First-principles data

Calculations on NbSi₂C₃ (I4̄m2) with PET-OMat-S (machine-learned potential) yield a shear modulus (Hill average) of 63.26 GPa, a Young's modulus (Hill average) of 170.9 GPa, an elastic constant C11 of 355.6 GPa, an elastic constant C12 of 63.61 GPa, an elastic constant C13 of 139.6 GPa and an elastic constant C33 of 326.4 GPa.

With MACE-MPA-0 (machine-learned potential), we obtain for ZrTi₂N₂O (I4mm) a shear modulus (Hill average) of 85.59 GPa, a Young's modulus (Hill average) of 230.6 GPa, an elastic constant C11 of 382.1 GPa, an elastic constant C12 of 194.6 GPa, an elastic constant C13 of 200.7 GPa and an elastic constant C33 of 314.0 GPa.

With PET-OMAD-S (machine-learned potential), we obtain for Hg2STe (P3m1) a shear modulus (Hill average) of 8.13 GPa, a Young's modulus (Hill average) of 23.06 GPa, an elastic constant C11 of 61.87 GPa, an elastic constant C12 of 40.87 GPa, an elastic constant C13 of 33.68 GPa and an elastic constant C33 of 81.45 GPa.

Calculations on diamond (C) with PET-OMat-S (machine-learned potential) yield a shear modulus (Hill average) of 493.2 GPa, a Young's modulus (Hill average) of 1066 GPa, an energy relative to the R-3 structure of -820.7 meV/atom, a Poisson's ratio (Hill average) of 0.081, a Vickers hardness (empirical estimate) of 74.47 GPa and a longitudinal speed of sound in a polycrystal of 17.59 km/s. In the lab, it shows a shear modulus of 533 GPa (diamond, polycrystal, 298 K), a Young's modulus of 1141 GPa (diamond, indenter tip), a Poisson's ratio of 0.069 (isotropic average of measured elastic constants), a Knoop hardness of 7000 kgf/mm² (diamond, 298 K) and a longitudinal speed of sound of 17.5 km/s (diamond).

Calculations on InCuTa2O6 (R32) with MACE-MPA-0 (machine-learned potential) yield a shear modulus (Hill average) of 46.23 GPa, a Young's modulus (Hill average) of 121.8 GPa, an elastic constant C11 of 165.4 GPa, an elastic constant C12 of 36.77 GPa, an elastic constant C13 of 108.8 GPa and an elastic constant C33 of 262.8 GPa.

With MACE-MPA-0+D3(BJ) (machine-learned potential), we obtain for CsRbPb₂Br₆ (P4/mmm) a shear modulus (Hill average) of 8.01 GPa, a Young's modulus (Hill average) of 21.36 GPa, an elastic constant C11 of 48.53 GPa, an elastic constant C12 of 7.93 GPa, an elastic constant C13 of 7.69 GPa and an elastic constant C33 of 48.69 GPa.

With EAM (force field), we obtain for TaMoCo4 (F-43m) a shear modulus (Hill average) of 71.13 GPa, a Young's modulus (Hill average) of 188.7 GPa, an elastic constant C11 of 254.6 GPa, an elastic constant C12 of 145.0 GPa, an elastic constant C44 of 84.67 GPa and a Poisson's ratio (Hill average) of 0.327.

With GFN1-xTB (tight binding), we obtain for zinc-blende GaP (F-43m) a shear modulus (Hill average) of 39.73 GPa, a Young's modulus (Hill average) of 99.87 GPa, an elastic constant C11 of 105.5 GPa, an elastic constant C12 of 49.95 GPa, an elastic constant C44 of 50.54 GPa and a Poisson's ratio (Hill average) of 0.257. When it is measured, the shear modulus is 58 GPa (zincblende, isotropic polycrystal average), the Young's modulus is 142 GPa, the C11 is 140.5 GPa (zinc blende, 300 K), the C12 is 62 GPa, the C44 is 70.5 GPa (cubic, single crystal) and the Poisson's ratio is 0.31 (single crystal).

Calculations on face-centered cubic Au with SevenNet-0 (machine-learned potential) yield a shear modulus (Hill average) of 7.97 GPa, a Young's modulus (Hill average) of 23.44 GPa, an elastic constant C11 of 143.6 GPa, an elastic constant C12 of 130.3 GPa, an elastic constant C44 of 9.00 GPa and a Poisson's ratio (Hill average) of 0.471. Experimentally, Au (Fm-3m) has a shear modulus of 28 GPa (hard), a Young's modulus of 77 GPa (298 K, commercial purity), a C11 of 192.9 GPa (single crystal), a C12 of 163 GPa (single crystal, 300 K), a C44 of 42 GPa (cubic, single crystal, 296.5 K) and a Poisson's ratio of 0.42.

Calculations on LiCdO₂ (R3̄m) with SevenNet-l3i5 (machine-learned potential) yield a shear modulus (Hill average) of 23.55 GPa, a Young's modulus (Hill average) of 63.85 GPa, an elastic constant C11 of 129.8 GPa, an elastic constant C12 of 64.59 GPa, an elastic constant C13 of 49.55 GPa and an elastic constant C33 of 92.05 GPa.

With DFT (PBEsol), we obtain for CdMgSSe (P3m1) a shear modulus (Hill average) of 15.75 GPa, a Young's modulus (Hill average) of 43.12 GPa, an elastic constant C11 of 77.44 GPa, an elastic constant C12 of 46.76 GPa and an elastic constant C13 of 40.12 GPa.

Calculations on InBNP (P3m1) with DFT (PBEsol) (remark: doubtful) yield a shear modulus (Hill average) of 75.10 GPa, a Young's modulus (Hill average) of 190.3 GPa, an elastic constant C11 of 247.2 GPa, an elastic constant C12 of 74.54 GPa, an elastic constant C13 of 55.57 GPa and an elastic constant C33 of 372.8 GPa.